Computed values

- CuAlTeS [Cc, #9], (111̄) surface plane: r²SCAN surface energy γ 0.46 J/m^2
- ScTi₂N [Cmmm, #65]: r²SCAN redness minus yellowness (a* − b*) -12.3
- Ra₂CuO₂Cl [R3̄m, #166]: r²SCAN+U+rVV10 bulk modulus B 46 GPa
- Sr₃WO₆ [P2₁/c, #14]: Boltzmann equation in r²SCAN coherence fraction κ_C/(κ_P + κ_C) at room temperature from r2SCAN BTE calculations 27.77 %, ratio of maximum to minimum directional lattice thermal conductivity at room temperature from the Boltzmann transport equation with the r2SCAN functional 1.17, lattice thermal conductivity along the least conductive direction at room temperature (BTE, r2SCAN) 1.60 W m⁻¹ K⁻¹, r2SCAN average phonon linewidth-to-frequency ratio at room temperature 5.1 %, Tr(κ_L)/3 (r2SCAN, T = 300 K) 1.69 W m⁻¹ K⁻¹
- Ga₄GeAs₂Se [I4̄2m, #121], temperature: 300, mass of: As, mass: 121.8: Boltzmann equation in r²SCAN+rVV10, with As's mass set to 121.8 orientation-averaged phonon thermal conductivity at room temperature from the Boltzmann transport equation using r²SCAN and a modified mass for one element 15.99 W m⁻¹ K⁻¹, phonon thermal conductivity κ_ph in the highest-κ direction at room temperature, from the Boltzmann equation with r2SCAN and a modified mass for one element 16.66 W m⁻¹ K⁻¹, smallest principal component of the lattice thermal conductivity tensor at room temperature from the Boltzmann transport equation with r²SCAN and a modified mass for one element 14.65 W m⁻¹ K⁻¹, lattice thermal conductivity anisotropy κ_max/κ_min at room temperature with one element's mass changed (BTE, r2SCAN) 1.14, direction-averaged κ_L at room temperature without isotope scattering (r2SCAN phonon BTE, modified atomic mass for one element) 16.27 W m⁻¹ K⁻¹, average phonon linewidth-to-frequency ratio at room temperature from the r2SCAN Boltzmann transport equation with the mass of one element modified 0.71 %
- Pr₂CuBi₄ [P4̄m2, #115]: r²SCAN+rVV10 crystal density 9.71 g/cc, signed distance to the hull of all other phases (positive above) 3 meV per atom, total density of states (TDOS) at E_F 0.40 per eV per atom
- VMnCoGa [P-43m]: r²SCAN, with independent particles film extinction coefficient at 365 nm 3.44, film n at 365 nm 3.09
- GeSi₃O₈ [Immm, #71], (001) surface plane: r²SCAN surface energy γ 1.31 J/m^2
- aluminate sodalite Cd₄Al₆O₁₂Te: r²SCAN total magnetic moment per atom 0.00 Bohr magnetons per atom
- ZrTeSe [P3m1]: HSE06 total magnetic moment per atom 0.00 Bohr magnetons per atom
- TlIn₅S₇ [P2₁/m, #11], temperature: 900, bands: hse06, carriers: holes, doping: 19: strained cells' levels (r²SCAN, without spin-orbit coupling) hole deformation potential 3.2 eV
- Ca3Mo2O7 [Cc], temperature: 300, mass of: Ca, mass: 87.6: Boltzmann equation in r²SCAN+U, with Ca's mass set to 87.6 (remark: without scattering by spins) orientation-averaged phonon thermal conductivity at room temperature from the Boltzmann transport equation using r²SCAN+U and a modified mass for one element 4.34 W m⁻¹ K⁻¹, largest eigenvalue of the κ_l tensor at room temperature (Peierls–Boltzmann equation, r2SCAN+U, mass of one species rescaled) 4.73 W m⁻¹ K⁻¹, smallest principal value of the lattice thermal conductivity tensor at room temperature from the Boltzmann transport equation with r²SCAN+U and a modified mass for one element 4.04 W m⁻¹ K⁻¹, κ_L,max/κ_L,min at room temperature with the mass of one element modified (r²SCAN+U, BTE) 1.17, average isotopically pure lattice thermal conductivity at room temperature (BTE, r2SCAN+U, atomic mass of one element modified) 4.38 W m⁻¹ K⁻¹, a-axis phonon thermal conductivity κ_ph at room temperature (Boltzmann transport, r2SCAN with Hubbard U, one element's mass artificially changed) 4.04 W m⁻¹ K⁻¹
- PdBi [P21/c]: r²SCAN elastic shear modulus 24 GPa, modulus of elasticity 67 GPa
- SnWO₄ [Pnna, #52]: HSE06, on the structure from r²SCANh electronic contribution to the relative permittivity at the HSE06 level 5.81
- Hf₃RhO [Cmcm, #63]: r²SCAN volume 16.2 Å^3/atom
- InAlO3 [P63/mmc], (10-10) surface: r²SCAN+rVV10 ionisation energy 5.78 eV
- BaZn3Al2 [Cmcm]: r²SCAN 300 K resistivity of 8-nm-wide square nanowires from r2SCAN, corrected for spin-orbit interaction where applicable 46.7 μΩ·cm, Drude relaxation time at room temperature (r2SCAN, with any spin-orbit correction) 10.8 fs, phonon-limited resistivity at 77 K from the Ziman formula (r2SCAN, including any spin-orbit correction) 6.56 μΩ·cm, Drude plasma energy at the r2SCAN level, with any correction for the spin-orbit interaction 3.53 eV, relative increase in electron-phonon resistivity with temperature at room temperature in r²SCAN (spin-orbit correction included, if any) 0.358 % per K, r2SCAN electrical resistivity anisotropy ratio (max/min, including any SOC correction) 1.56
- Zn₅Se₄S [R3m, #160]: r²SCAN κ_ph,a (300 K, r2SCAN BTE) 15.65 W m⁻¹ K⁻¹, r2SCAN lattice thermal conductivity κ_L in the b direction at room temperature from the phonon Boltzmann equation 15.65 W m⁻¹ K⁻¹, lattice contribution to the c-axis thermal conductivity at room temperature from Boltzmann transport theory at the r2SCAN level 13.37 W m⁻¹ K⁻¹, phonon mean free path at 50% cumulative lattice thermal conductivity at room temperature (BTE, r2SCAN) 216.9 nm, lattice contribution to the thermal conductivity at room temperature (directional average, single isotope per element, r2SCAN + BTE) 15.51 W m⁻¹ K⁻¹, four-phonon contribution to the total scattering rate of heat-carrying phonons at room temperature (BTE, r2SCAN) 14.0 %
- Tl₃PO₄ [P6₃, #173]: the Bethe-Salpeter equation for an X-ray absorption spectrum (on r²SCAN's bands) σ_abs at the first O K-edge XAS peak (BSE) 1.42 Mb
- distorted infinite-layer CaFeO₂, gap: own, wavelength: 589, thickness: 500: r²SCAN+U with independent particles and r²SCAN+U's gap, where absorption reaches 1 per μm (remark: by direct transitions alone, 0.12 eV above the indirect gap) photon energy at which the absorption coefficient reaches 1 μm⁻¹ 2.41 eV
- Zr₃TaC₂N₂ [R3̄m, #166]: r²SCAN with the coupling to phonons γ (r2SCAN) 9.35 mJ/(mol K²)
- Hf₅C₄N [C2/m, #12]: r²SCAN crystal density 12.86 g/cc, signed distance to the hull of all other phases (positive above) 1 meV per atom, cohesion energy 8.01 eV atom⁻¹, total density of states (TDOS) at E_F 0.14 per eV per atom
- CeHf₇O₁₆ [P1, #1]: r²SCAN+rVV10 crystal density 10.01 g/cc, signed distance to the hull of all other phases (positive above) 40 meV per atom, cohesion energy 7.84 eV atom⁻¹
- Ca₅B₃N₆ [Im3̄m, #229]: r²SCAN+rVV10 calculated bandgap 0.00 eV
- chalcopyrite BeGeAs₂: r²SCAN's bands fitted to HSE06's (with spin-orbit coupling) HSE06+SOC band gap of the bands used 1.17 eV
- BaZnMoF₇ [P2₁/c, #14]: r²SCAN bulk modulus B 58 GPa
- MgHgTe₂ [R3m, #160]: r²SCANh high-frequency dielectric constant ε_∞ 7.78, frequency of the lowest Γ-point optical mode 29 1/cm, maximum zone-center phonon frequency with LO-TO splitting 270 1/cm
- Zr₉Pt₁₁ [I4/m, #87]: r²SCAN a* 3, lowest of the three principal plasma energies 2.33 eV, ratio of the two largest principal plasma energies (smaller/larger) 0.85, ⟨ε_2^inter⟩ (λ = 800–2500 nm) 45.1, mean absorption cross section per unit volume of a small sphere in water at wavelengths from 700 to 1350 nm 5.5 μm² per μm³, mean absorption cross section per unit volume of a small sphere in water at wavelengths from 400 to 700 nm 14.1 μm² per μm³
- Ca₃Bi₂Te₆ [R3̄m, #166]: r²SCAN+rVV10 crystal density 5.88 g/cc, signed distance to the hull of all other phases (positive above) 15 meV per atom, cohesion energy 3.59 eV atom⁻¹
- chalcopyrite CuAlS2 [I-42d]: an independent-particle absorption spectrum (r²SCAN+rVV10, shifted to HSE06's gap) calculated energy of the absorption threshold above the fundamental gap 0.25 eV, refractive-index anisotropy at 589 nm 0.018, index of refraction n for 589 nm light 2.48 [experiment: refractive index 2.4 (chalcopyrite)]
- rhombohedral La2NiMnO6 [R-3]: r²SCAN calculated bandgap 1.66 eV [experiment: La2NiMnO6 (P21/c): optical gap 1.42 eV (assuming direct allowed transitions, at an unstated temperature, from a Tauc plot of absorption, on a polycrystal)]
- CsTlHg₂S₄ [I222, #23]: r²SCAN, harmonic frequency of the lowest-lying optic mode at the Brillouin-zone centre (r²SCAN, imaginary taken as negative) 29 1/cm, max. phonon frequency at q = 0 (r2SCAN, without NAC) 353 1/cm, r2SCAN frequency of the softest cell-doubling mode (imaginary shown as negative) 24 1/cm, largest imaginary phonon frequency (r2SCAN, given as negative, 0 if none) 0 1/cm, highest r2SCAN phonon frequency 366 1/cm, first moment of the normalized r2SCAN phonon density of states 144 1/cm